Formula & Symmetry & Theory & Atomic volume [A^3/atom] & experiment \\
\hline
FeCaLiF₆ & P312 & r2SCAN meta-GGA & 12 & - \\
HgCuSCl & Pmma & HSE06+D3 & 22 & HgCuSCl (Pbam): volume 22.36 Å³/atom (diffraction) \\
Be₂RbF₅ & R3 & r²SCAN+rVV10 & 14 & Be2RbF5 (P1): volume 14.31 Å³/atom (diffraction) \\
Cs2PdAuO4 & Amm2 & r2SCAN meta-GGA & 24 & - \\
Pt₇Ba₄Si₂ & R-3m & r2SCAN meta-GGA & 23 & - \\
TaOI₃ & C2/m & r²SCAN+D4 & 32 & - \\
MnI₂ & P4₂/nmc & r²SCAN+U+rVV10 & 39 & - \\
CuBr & P3121 & rev-vdW-DF2 & 22 & CuBr (F-43m): volume 23.09 Å³/atom (diffraction) \\
scheelite-type WSrO₄ & - & r2SCAN meta-GGA & 15 & - \\
Ga₄Ba & I4/mmm & r2SCAN meta-GGA & 22 & volume 22.48 Å³/atom (diffraction) \\
Cd₂SiS₄ & P-42m & r2SCAN meta-GGA & 24 & - \\
SrCaV2O6 & Fm-3m & r2SCAN meta-GGA & 11 & - \\